Computed values

tetragonal ordered Mn3Si0.5Sn0.5C (space group P4/mmm, #123)
functional: DFT (PBEsol)
cell volume per atom: 10.8 Å³ per atom

hexagonal SnC (tin monocarbide) (space group P63mc, #186)
functional: AM05
cell volume per atom: 16.3 Å³ per atom

cubic sodium tantalum oxide, P = 16 GPa
functional: DFT-LDA
cell volume per atom: 11.3 Å³ per atom
observed: NaTaO3 (Pm-3m) at ambient pressure: volume 12.15 Å³/atom (diffraction)

monoclinic PdCo3GeSi3 (space group Pm, #6)
functional: DFT (PBEsol)
cell volume per atom: 12.5 Å³ per atom

cubic PbAsO3 (space group Fm-3m, #225)
functional: DFT (PBEsol)
cell volume per atom: 12.4 Å³ per atom

orthorhombic WTi (space group Cmme, #67)
functional: DFT (PBE)
cell volume per atom: 16.5 Å³ per atom

L12 Ni3Pt
functional: DFT-LDA
cell volume per atom: 11.3 Å³ per atom

orthorhombic AlZnCuAs2 (space group Pmmm, #47)
functional: r2SCAN meta-GGA
cell volume per atom: 19.5 Å³ per atom

tetragonal ordered In0.75Ga0.25Te (space group I422, #97)
functional: optB88-vdW
cell volume per atom: 33.0 Å³ per atom

tetragonal Al2YLaO6 (space group P4/mmm, #123)
functional: r2SCAN meta-GGA
cell volume per atom: 10.4 Å³ per atom

rhombohedral ordered Ge0.75Si0.25 (space group R3m, #160)
functional: rev-vdW-DF2
cell volume per atom: 23.0 Å³ per atom

VIrO4 (space group I41md)
functional: PBE+U
cell volume per atom: 10.7 Å³ per atom

orthorhombic ZrHf2Se6 (space group Immm, #71)
functional: MACE-MPA-0 (machine-learned potential)
remark: doubtful: it relaxed to a cell whose proportions differ from the given one's by over 8%
cell volume per atom: 23.1 Å³ per atom

tetragonal CuInO2 (copper indium oxide) (space group P4mm, #99)
functional: DFT (PBE)
cell volume per atom: 13.2 Å³ per atom
observed: CuInO2 (R-3m): volume 13.60 Å³/atom (diffraction)

cubic ordered Sn0.125Si0.875 (space group P-43m, #215), (001) biaxial strain, ε = +0.5%
functional: DFT-LDA
cell volume per atom: 21.5 Å³ per atom

B2 GaCo
functional: LAK
cell volume per atom: 12.0 Å³ per atom
observed: volume 11.98 Å³/atom (diffraction)

tetragonal LuScO3 (space group I4/mcm, #140)
functional: DFT (PBEsol)
cell volume per atom: 12.8 Å³ per atom

rhombohedral FeRuBi2O6 (space group R3, #146)
functional: PET-OMat-S (machine-learned potential)
cell volume per atom: 13.2 Å³ per atom

orthorhombic NiCoGe2 (space group Pmc21, #26)
functional: r2SCAN meta-GGA
cell volume per atom: 13.1 Å³ per atom

zinc-blende ZnS (space group F-43m, #216)
functional: PET-OMat-S (machine-learned potential)
cell volume per atom: 20.2 Å³ per atom
observed: volume 19.09 Å³/atom (diffraction)

tetragonal FeTiLa2O6 (space group P4/mmm, #123)
functional: DFT (PBE)
cell volume per atom: 12.2 Å³ per atom

trigonal ordered Hg0.5Zn0.5Se (space group P3m1, #156), (0001) biaxial strain, ε = +2%
functional: Stillinger-Weber (force field)
cell volume per atom: 25.8 Å³ per atom

cubic CdCo3N (space group Pm-3m, #221)
functional: PET-OMat-S (machine-learned potential)
cell volume per atom: 11.4 Å³ per atom
observed: volume 11.34 Å³/atom (diffraction)

TiMoN2 (space group P63/mmc), at 12 GPa
functional: SevenNet-l3i5 (machine-learned potential)
cell volume per atom: 9.6 Å³ per atom

tetragonal ordered Cd0.25Zn0.75Te (space group P-4m2, #115)
functional: PET-MAD-S 1.6 (machine-learned potential)
cell volume per atom: 30.1 Å³ per atom

trigonal YGa3N4 (space group P3m1, #156)
functional: DFT (PBE)
cell volume per atom: 13.5 Å³ per atom

rutile magnesium difluoride (space group P42/mnm, #136), +0.8% [110] uniaxial strain
functional: vdW-DF-C09
cell volume per atom: 11.1 Å³ per atom
observed: unstrained MgF2 (P42/mnm): volume 10.87 Å³/atom (diffraction)

monoclinic ZnHg4CdS6 (space group Cm, #8)
functional: DFT (PBEsol)
cell volume per atom: 24.1 Å³ per atom

EuCo2Si2 (space group I4/mmm), -2% biaxial strain in the (001) plane
functional: DFT (PBE)
cell volume per atom: 15.1 Å³ per atom

NbZrCN (space group R3m)
functional: DFT (PBEsol)
cell volume per atom: 11.5 Å³ per atom

trigonal ordered WSe1.75Te0.25 (space group P3m1, #156), (0001) biaxial strain, ε = -3%
functional: PBE+D3(BJ)
cell volume per atom: 19.4 Å³ per atom

tetragonal W2Hf2BaS6 (space group P4/mmm, #123)
functional: DFT (PBEsol)
cell volume per atom: 19.6 Å³ per atom